DFT results

| crystal | space group | case | method | remark | result | measured |
|---|---|---|---|---|---|---|
| PtSSe | #8 | nanosheet, number of layers: 2 | SCAN+rVV10 | doubtful | ionisation energy 5.64 eV | - |
| Al7P2AsSb4 | #160 | Sn_Al (site 3 of 7), site fraction 1/28 | r2SCAN-L | doubtful | calculated largest energy gap near the Fermi level 0.575 eV | - |
| ScPdAg | #63 | (010)-oriented surface, 13.7 Å thick film | vdW-DF-cx | - | γ_surf 2.02 J/m^2 | - |
| cubic GeTe | Fm-3m | - | LDA | - | compression modulus 59 GPa | GeTe (R3m): bulk modulus 36.7 GPa (resonant ultrasound spectroscopy at room temperature) |
| La2FeZnO6 | #148 | - | r2SCAN | - | lattice parameter a 5.570 Å; c lattice constant 13.31 Å | - |
| Ti2NbVPt12 | #139 | - | mBEEF | doubtful: the cell isn't fully relaxed | magnetic moment 0.15 μ_B/atom | - |
| Mn2Co | I41/amd | - | r2SCAN | not the ground state; doubtful: it relaxed to a cell whose proportions differ from the given one's by over 8% | mean density of states in a window of roughly ±0.4 eV centred on EF 0.629 states/eV per atom; near-EF spin polarization -49.09 %; single-crystal elastic constant C11 87.17 GPa; single-crystal elastic constant C12 114.2 GPa; single-crystal elastic constant C13 77.00 GPa; single-crystal elastic constant C33 154.2 GPa | - |
| LiBaP | #194 | (11-20)-oriented surface, 6.7 Å thick film | HSEsol | - | calculated band gap 0.84 eV | - |
| Ru2PtGa3 | #65 | (100)-oriented surface, 8.4 Å thick film | PBEsol | - | γ_surf 1.89 J/m^2 | - |
| Co3PtNi2 | - | slab model of the (100) surface, slab thickness of about 11 Å, indexed in the ordered cell, Ni atoms nearest the surface replaced with Fe | r2SCAN | - | mean density of states in a window of roughly ±0.2 eV centred on EF 0.842 states/eV per atom; near-EF spin polarization -67.09 %; maximum site-projected spin moment 3.136 μB | - |
| CsReCl6 | #148 | (11-20)-oriented surface, 9.3 Å thick film | HSE12s | doubtful: this k-mesh is coarse for a metal | CBM depth below vacuum 6.31 eV | - |
| GeSi6C6Sn | #8 | Li_i[0], 42-atom host supercell, chemical potentials taken from the elemental phases | OFR2 | doubtful: it includes the strain energy of another functional's geometry | ΔEf 1.33 eV | - |